Calculations on hexagonal CsZnP (space group P-6m2, hexagonal) with at 0 K, r2SCAN+rVV10 yield a largest component of the clamped Pockels tensor of 1.93 pm/V, a highest clamped EO figure of merit n³r of 44.3 pm/V and a clamped n³r/ε in the optimal direction (ε parallel to the applied field) of 3.82 pm/V.

Calculations on monoclinic ZrTiSe4 (space group P2/m, monoclinic) with r2SCAN+D4 yield a magnetization M of 0.0 μB/atom.

Calculations on monoclinic KNbO2F2 (space group P21/m, monoclinic) (gap: G0W0) with the Bethe-Salpeter equation (on r2SCAN's bands) yield a lowest singlet exciton binding energy from the Bethe–Salpeter equation of 2.044 eV, an energy of the first bright exciton relative to the lowest singlet exciton of 567 meV, a total oscillator strength of the lowest bright exciton of 2.89 per nm³, an oscillator strength of the first bright exciton along its strongest polarization direction of 8.7 per nm³ and an exciton singlet–triplet splitting of 175.4 meV.

Calculations on tetragonal Li2AlSi2 (space group I41/amd, tetragonal) with r2SCAN yield a formation energy from the elements of 0.0 eV atom⁻¹.

With r2SCAN, we obtain for Li2CoGe (space group F-43m) (no spin) an average volume per atom of 12 A^3/atom.

With r2SCAN+rVV10, we obtain for triclinic BeCN2 (space group P1, triclinic) an average volume per atom of 9 A^3/atom.

Calculations on orthorhombic BaTiO3 (space group C2221, orthorhombic) with r2SCAN yield a static dielectric constant κ of 129. Experimentally, BaTiO3 (perovskite, P4mm) has a static permittivity of 1700 (ceramic).

Calculations on orthorhombic K2PtP2 (space group Cmcm, orthorhombic) with r2SCAN yield an average volume per atom of 25 A^3/atom.

With r2SCAN, we obtain for rhombohedral CaLaH5 (space group R-3m, rhombohedral) a highest zone-centre vibrational wavenumber excluding the longitudinal-optical (LO) shift of 1149 cm⁻¹, a wavenumber of the most intense infrared absorption band of 608 cm⁻¹, an IR intensity ratio I_max/ΣI of 45 %, a band strength A of the most intense infrared absorption of 8547 km/mol per formula unit and a summed intensity of all IR-active modes per unit volume of 222.12 km/mol per Å³.

With r2SCAN+rVV10, we obtain for CsGaCl4 (space group I41/a) an average volume per atom of 33 A^3/atom. Experiment gives CsGaCl4 (Pnma) a volume of 32.73 Å³/atom (diffraction).

With r2SCAN+rVV10, we obtain for monoclinic Al2SeS2 (space group Cc, monoclinic) a conduction-band effective mass of 0.57 m₀.

With r2SCAN, we obtain for trigonal RbAg3S2 (space group P-3m1, trigonal) a magnetization M of 0.0 μB/atom.